DFT results

## orthorhombic W2Mo(001) surface (space group #69), 20.0 Å film
PBEsol results
work function: 4.9 eV

## rhombohedral AuInSn(0001) surface (space group #166), 22.9 Å film
r²SCAN results
N(E) within ~0.2 eV of EF: 0.384 states/eV per atom

## trigonal NbReSi (space group #157), aluminum substitutional on silicon (AlSi) (6-fold site), 1 in 9
PET-MAD-S 1.6 (machine-learned potential) results
substitutional energy: 0.7 eV

## TiReS4, free-standing 2D crystal, under -0.75% of biaxial strain in its plane
PBE results
N(E) within ~0.4 eV of EF: 0.318 states/eV per atom

## β-Sn3N4 (space group P63/m), (0001) surface, 6.9 Å film
RPBE results
calculated direct band gap: 0.295 eV
experimental value: bulk Sn3N4 (γ, spinel, Fd-3m): band gap = 1.55 eV

## rhombohedral ordered In0.5Al0.5As0.125P0.375Sb0.5 (space group #160)
SevenNet-l3i5+D3(BJ) (machine-learned potential) results
bulk modulus K: 56 GPa

## Se2S (space group P1)
MACE-MPA-0+D3(BJ) (machine-learned potential) results
remark: doubtful: it relaxed to a cell whose proportions differ from the given one's by over 8%
mixing energy relative to Se and S in the P3221 structure: 29.53 meV per atom

## Ag, thin (11-20)-oriented layer, about 7 Å thick, with In for the outermost Ag
PBE results
work function: 4.1 eV

## hessite (Ag2Te), neutral silver vacancy (VAg) (8-fold site), 24-atom cell
optB88-vdW results
N(E) within ~0.4 eV of EF: 0.306 states/eV per atom

## Cr2GaC MAX phase(10-10) surface, 7.4 Å film
PBEsol results
work function: 4.0 eV

## rhombohedral ordered RuGe0.25Si0.75 (space group #146), neutral ruthenium-on-germanium antisite defect (RuGe), 32-atom cell
RPBE results
net spin magnetization integrated over the cell: 0.000 Bohr magnetons
highest spin magnetic moment among all atomic sites: 0.000 Bohr magnetons

## monoclinic BiSb3S2Te4 (space group #8)
r2SCAN+D3(BJ) results
remark: doubtful: the gap is so narrow that the bands may be inverted
directionally averaged hole effective mass (harmonic mean): 0.082 m₀

## TaTi2NbO8 (space group Pmmm)
r²SCAN results
net spin moment: 0.1 Bohr magnetons per atom

## orthorhombic ordered Zr0.5Ti0.5O2(001) surface (space group #18), 11.4 Å film
PBE+U results
remark: doubtful: it includes the strain energy of another functional's geometry
surface energy per unit area: 2.2 J/m²

## monoclinic Sr2CN2Cl2 (space group #12)
PBEsol results
cell volume per atom: 21 A^3/atom
experimental value: volume = 20.98 Å³/atom (diffraction)

## orthorhombic W3Ag(010) surface (space group #65), 6.6 Å film
r2SCAN+rVV10 results
remark: doubtful: it includes the strain energy of another functional's geometry
surface energy per unit area: 2.9 J/m²

## trigonal PtSeTe (space group #156), sulfur substitutional on selenium (SSe), 1 in 9
PBE+D3(BJ) results
substitutional energy: 0.0 eV

## rhombohedral Co3PdGeSi3 (space group #146), zinc substitutional on germanium (ZnGe), 1 in 4
r²SCAN results
N(E) within ~0.4 eV of EF: 0.309 states/eV per atom

## TiS3 (space group P21/m), sheet, 1 layer
HSEsol results
calculated band-gap energy: 1.1 eV
experimental value: TiS3 (P21/m): optical gap = 1.07 eV (at an unstated temperature, from the photocurrent's spectrum, on interconnected ribbons)

## monoclinic ordered SnS1.25Se0.75 (space group #8), neutral sulfur vacancy (VS) (site 1 of 4), 24-atom cell
PBEsol results
average outward movement of the atoms coordinating the defect site: 0.072 angstrom
maximum host-atom displacement: 0.559 angstrom

## orthorhombic Co3Pd (space group #44)
MACE-MPA-0 (machine-learned potential) results
lowest optical-branch frequency at the BZ center (negative for an imaginary mode): 100.2 1/cm

## monoclinic Sn4Ge3(001) surface (space group #12), 12.3 Å film
optB88-vdW results
work function: 4.2 eV

## ferroelectric orthorhombic ZrO2(100) surface, 10.6 Å film
LDA results
remark: doubtful
surface energy per unit area: 1.7 J/m²
experimental value: ZrO2 (monoclinic, P21/c): mean surface energy = 2.9 J/m² (surface enthalpy, hydrated surface, averaged over facets, calorimetry on nanoparticles)

## berndtite (SnS2) (space group #164), aluminum substitutional on tin (AlSn), under -1.2% of biaxial strain in the (0001) plane, 1 in 9
LDA results
substitutional energy: -0.9 eV